DFT (PBE) gives EuMgPtSn in F-43m a density of 9.43 g/cm³, an energy above competing phases of 244 meV/atom, a cohesive energy of 3.59 eV/atom and a states at Fermi level of 0.60 per eV per atom. r2SCAN meta-GGA gives LaGdAu in Pnma an energy of formation of -0.61 eV/atom. Experimentally, GeTe (rhombohedral, R3m) has a bulk modulus of 38.7 GPa (ceramic, 300 K, derived from ultrasonic sound velocities). r2SCAN+rVV10 predicts that cubic GeTe in Fm-3m has a bulk modulus of 54 GPa. Experimentally, EuTe (Fm-3m) has a density of 6.48 g/cm³. r2SCAN+D3 gives rock-salt EuTe a density of 6.73 g/cm³, an energy above competing phases of -514 meV/atom and a states at Fermi level of 0.18 per eV per atom. r2SCAN+U gives Co3KO6 in C2, monoclinic a largest atomic moment of 1.05 μB, a magnetisation of 0.00 T and a lead of parallel spins over the best other order of -19 meV per magnetic atom. r2SCAN+rVV10 gives BiS2TeY in P3m1, trigonal a net moment of 0.00 μB/atom. r2SCAN meta-GGA gives BaOSeSr in P4/nmm, tetragonal a net moment of 0.00 μB/atom. Experimentally, Cr2NiO4 (spinel, Fd-3m) has a density of 5.27 g/cm³. r2SCAN meta-GGA predicts that Cr2NiO4 in I41md, tetragonal has a density of 5.26 g/cm³, an energy above competing phases of 27 meV/atom and a cohesive energy of 5.33 eV/atom. r2SCAN meta-GGA predicts that BeIrMnSi in F-43m, cubic has a volume of 12.4 Å³/atom. r2SCAN+U predicts that Ba3Fe3O6(BO3)2 in R-3m (remark: the magnetic order is undecided) has a largest atomic moment of 3.98 μB, a magnetisation of 0.35 T, a size of the spin polarisation at Fermi level of 100 % and a lead of parallel spins over the best other order of -49 meV per magnetic atom. PBEsol+DMFT at 600 K, paramagnetic gives pyroxene Ge2NaO6V (double counting: following, kelvin: 600) a gap of the paramagnet by DMFT of 1.6 eV, a paramagnet's largest lasting local moment along one axis by DMFT of 2.0 μB and a largest instantaneous local moment along one axis by DMFT of 2.15 μB. r2SCAN+rVV10 predicts that Ag2KS4Sb in I222, orthorhombic has a density of 4.25 g/cm³ and a cohesive energy of 3.28 eV/atom. r2SCAN meta-GGA gives Fe2MnSi in Fm-3m a density of 7.49 g/cm³, an energy above competing phases of 84 meV/atom, a cohesive energy of 4.49 eV/atom and a states at Fermi level of 0.58 per eV per atom. HSE06 hybrid DFT predicts that AuBaCaCl2F3 in Cmme, orthorhombic has a computed least direct gap of 3.22 eV. r2SCAN meta-GGA predicts that NbNiS2 in P63mc, hexagonal has an energy of formation of -0.98 eV/atom. r2SCAN, with faces that a learned potential relaxed and DFT didn't predicts that AlGe2Y2 in Immm, orthorhombic has a formation energy of a 5 nm particle, from slabs that a learned potential relaxed and DFT didn't of -0.601 eV per atom. r2SCAN+rVV10 predicts that Be3CuS4 in R3m, rhombohedral has a net moment of 0.00 μB/atom. When LuNi (Pnma) is measured, the formation enthalpy is -95 kJ/mol (give or take 0.023, by high-temperature direct synthesis calorimetry). r2SCAN meta-GGA predicts that LuNi in Cmcm, orthorhombic has an energy of formation of -0.45 eV/atom. r2SCAN+rVV10 predicts that ILaRu in P-3m1, trigonal has a net moment of 0.15 μB/atom. r2SCAN meta-GGA gives AsCsF4 in P-421m, tetragonal an energy of formation of -2.56 eV/atom. r2SCAN meta-GGA gives B4Hg5Mn4Pd6 in Immm, orthorhombic a computed band gap of 0.00 eV. HSE06 hybrid DFT gives As2Mg2Zn in P3m1, trigonal an energy of formation of -0.58 eV/atom. r2SCAN+rVV10 predicts that Be4KP3 in P4/mmm, tetragonal has a shear modulus of 42.4 GPa and a Young's modulus of 102 GPa. rev-vdW-DF2 gives Br5LaTl2 in Pnma, orthorhombic a volume of 32.5 Å³/atom. DFT (PBE) gives Cl6Cs2Ta in Fm-3m, cubic a largest atomic moment of 0.54 μB, a magnetisation of 0.04 T, a size of the spin polarisation at Fermi level of 100 % and a lead of parallel spins over the best other order of 15 meV per magnetic atom. DFT (PBE) predicts that MnNi2Ta in I4/mmm, tetragonal has a net moment of 0.60 μB/atom. r2SCAN meta-GGA predicts that CoNaS2 in R-3m, rhombohedral has a net moment of 0.00 μB/atom. DFT (PBE) gives BRe in Cmcm, orthorhombic a shear modulus of 112.3 GPa and a Young's modulus of 303 GPa. r2SCANh gives BiCsO2 in C2/c, monoclinic a computed band gap of 3.38 eV. PBEsol against the same mixture gives CdCl4Li2 in P21/m, monoclinic (compare: mixture) an energy in PBEsol above the mixture of its competing phases of 39 meV per atom. r2SCAN meta-GGA predicts that double perovskite F6InNaRb2 has a volume of 16.2 Å³/atom. r2SCAN+rVV10 predicts that Cs2HgTe4 in I-42d, tetragonal has a density of 5.08 g/cm³, an energy above competing phases of 58 meV/atom and a cohesive energy of 2.42 eV/atom.